Simulation summary

AlBAs2 (R3m) (on the lattice of AlBP2) was studied in r²SCAN, where its calculated band-gap energy equals 0.4 eV. Within PBE+D3(BJ), PbF4 (I4/mmm) is found to have a calculated band-gap energy of 2.0 eV. elemental silicon (Ia3̄, No. 206) was studied in optB86b-vdW, where its calculated band-gap energy equals 0.0 eV. When it is measured, the band gap is 0.03 eV (far-infrared transmission). KAlTe₂ (I4/mcm, No. 140) was studied in GLLB-SC, where its calculated band-gap energy equals 3.2 eV. Ga8P5As3 (Pm) was studied in PBE0@PBE, where its calculated band-gap energy equals 2.3 eV. HfZr₂Ti₂N₅ (R3m, No. 160) (+0.75% biaxial strain in the (0001) plane) was studied in LAK, where its calculated band-gap energy equals 0.0 eV. chalcopyrite copper gallium ditelluride (on the lattice of CuAlTe2) was studied in revPBE+D3(BJ), where its calculated band-gap energy equals 0.5 eV. As measured, unstrained CuGaTe2 (chalcopyrite, I-42d) has a band gap of 1.23 eV. BaCuRuAs₂ (I4̄m2, No. 119) (+0.5% biaxial strain in the (001) plane) was studied in PBE, where its calculated band-gap energy equals 0.0 eV.